formula & symmetry & case & theory & cell volume per atom [Å^3/atom] & expt. \\
\hline
Hg2Be2SSe3 & P3m1 & - & TM & 21.6 & - \\
Si5CGe4 & R3m & -3% uniaxial strain along [0001] & PBEsol & 18.7 & - \\
Si₃MoRu₂ & P4/mmm & - & MS0 & 12.8 & - \\
SnFeMn₂ & F4̄3m & - & HSE06 & 17.1 & - \\
Cd₂MgSeTe₂ & C2 & - & PET-OMAD-S (machine-learned potential) & 28.2 & - \\
Sr3SSe2 & P-3m1 & at 1 GPa & PBEsol+D3(BJ) & 27.2 & - \\
Mg₄N₂Se & Cmcm & - & r2SCAN & 14.0 & - \\
zinc-blende GaAs & F4̄3m & - & r2SCAN+SOC & 22.7 & volume 22.59 Å³/atom (diffraction) \\
LaBa₃ & P4/mmm & - & LDA & 46.5 & - \\
LaPdAs & I41md & - & r2SCAN+rVV10 & 22.5 & - \\
CuPtAsS₂ & Cmc2₁ & - & PET-OMat-S (machine-learned potential) & 17.9 & volume 17.45 Å³/atom (diffraction) \\
w-AlN & - & -2.4% (112̄0) biaxial strain & rMS-RPBEl & 10.3 & unstrained AlN (P63mc): volume 10.43 Å³/atom (diffraction) \\